| Crystal | Space group | System | Method | Remark | Result | experimental value |
|---|---|---|---|---|---|---|
| ordered PbHg3Se2Te1.5S0.5 | Fmm2, orthorhombic | - | HSE06 | - | calculated smallest direct gap 0.827 eV | - |
| Cs6BiSbS6 | R3m, rhombohedral | - | GGA-PBEsol | - | shear modulus (Hill average) 3.96 GPa; Young's modulus (Hill average) 10.68 GPa; elastic constant C11 15.22 GPa; elastic constant C12 4.81 GPa; elastic constant C13 12.91 GPa | - |
| Zr2SnSe6 | P-31m, trigonal | - | r2SCAN+D3(BJ) | - | formation energy -1.14 eV/atom | - |
| Lu3PBi2 | P-3m1, trigonal | -2.25% biaxial strain in the (0001) plane, other dimensions held | r²SCAN | - | density of states within about 0.2 eV of the Fermi level 0.203 states/eV per atom; mean in-plane stress, positive in tension -3.819 GPa | - |
| BaMg2AsBi | P3m1, trigonal | - | HSE06 | - | volume 30.4 Å³/atom | - |
| LaCoInGaBi | P-1 | P-1 order | GGA-PBEsol | - | formation energy -0.35 eV/atom | - |
| CF2O3S2 | P3121 | - | rev-vdW-DF2 | - | calculated smallest direct gap 2.688 eV | - |
| face-centered cubic wolfram | - | - | GGA-PBEsol | doubtful: the cell is unstable against strain in DFT | elastic constant C11 74.63 GPa; elastic constant C12 424.9 GPa; elastic constant C44 -138.2 GPa | - |
| In2O3 (diindium trioxide) | Pbcn, orthorhombic | +3.6% shear strain between [001] and [010] | r²SCAN | - | calculated band gap 1.54 eV | In2O3 (Ia-3): optical gap 3.75 eV (undoped) |
| Mn2Au5 | C2/m, monoclinic | spins ferromagnetic | SCAN+rVV10 | - | volume 16.2 Å³/atom | Mn2Au5 (C2/m): volume 16.67 Å³/atom (diffraction) |
| Ti4FeCu3 | P4/mmm, tetragonal | - | GGA-PBEsol | - | net magnetic moment 0.17 μB/atom | - |
| Pb3Sb2O8 | C2/m | -1.5% biaxial strain in the (001) plane | LDA | - | calculated smallest direct gap 2.089 eV | - |
| Hf4InC2Bi | P-6m2, hexagonal | - | MACE-MPA-0 (machine-learned potential) | - | bulk modulus 137 GPa | - |
| Y3Ga2Al2N7 | R3m | - | GGA-PBEsol | - | volume 11.2 Å³/atom | - |
| Mg3La3CoPd2 | P-62m, hexagonal | - | BLYP | doubtful: it includes the strain energy of another functional's geometry | formation energy -0.55 eV/atom | - |
| CHN5O3 | Cc, monoclinic | -2.4% uniaxial strain along [001] | mTASK | doubtful | hole mass (harmonic mean over directions) 4.979 m_e | - |
| MnRu2Zn | Fm-3m, cubic | - | MACE-MPA-0 (machine-learned potential) | not the ground state | shear modulus (Hill average) 87.63 GPa; Young's modulus (Hill average) 230.9 GPa; elastic constant C11 284.4 GPa; elastic constant C12 174.1 GPa; elastic constant C44 119.5 GPa; Poisson's ratio (Hill average) 0.318 | - |
| Co2AlSi | Fm-3m, cubic | spins ferromagnetic | rVV10 | - | density of states within about 0.4 eV of the Fermi level 0.416 states/eV per atom; spin polarisation near the Fermi level 28.47 %; shear modulus (Hill average) 101.8 GPa; Young's modulus (Hill average) 261.3 GPa; elastic constant C11 303.6 GPa; elastic constant C12 149.3 GPa | - |
| CaSiN2 (calcium silicon nitride) | I-42d, tetragonal | - | HSE06 | - | lattice constant a 5.223 Å; lattice constant c 7.031 Å; density 3.331 g/cm³; mean distance to the nearest neighbour 1.918 Å | - |
| Ba2UCdO6 | Fm-3m | - | PBEsol+U | doubtful | hole mass (harmonic mean over directions) 1.157 m_e | - |
| KMnSb | P4/nmm, tetragonal | - | PET-OMat-S (machine-learned potential) | - | volume 30.9 Å³/atom | volume 29.00 Å³/atom (diffraction) |
| Mo4MnGaSe8 | F-43m, cubic | -1% biaxial strain in the (111) plane | GGA-PBEsol | - | volume 20.1 Å³/atom | - |
| CdGa4S7 | C2/c | - | GGA-PBEsol | - | calculated smallest direct gap 0.977 eV | - |
| Pd3TiTeSe7 | Cm | - | r2SCAN+D3(BJ) | - | density of states within about 0.4 eV of the Fermi level 0.342 states/eV per atom | - |
| ScPt6Ga | P4/mmm, tetragonal | - | HSE06 | - | lowest optical phonon at the zone centre (negative if imaginary) 79.00 cm⁻¹ | - |
| BaAu2F12 | P-4m2, tetragonal | - | N12-SX | - | calculated smallest direct gap 4.260 eV | - |
| V8Cr | I4/mmm | - | BEEF-vdW | - | density of states within about 0.2 eV of the Fermi level 1.690 states/eV per atom | - |
| SrCd5 | F-43m, cubic | - | PET-OMat-S (machine-learned potential) | - | elastic constant C11 24.70 GPa; elastic constant C12 35.58 GPa; elastic constant C44 1.54 GPa | - |
| TiMnSe4 | P2/m, monoclinic | - | MVS | - | net magnetic moment 0.51 μB/atom | - |
| PdCoNiSi6 | Imm2, orthorhombic | - | r²SCAN | - | volume 13.6 Å³/atom | - |
| Nb2MoO8 | Cmm2 | - | Hartree-Fock | - | calculated smallest direct gap 10.91 eV | - |
| FeBi2 | I4/mcm, tetragonal | spins up-down-up-down | GGA-PBEsol | - | mean distance to the nearest neighbour 2.889 Å | - |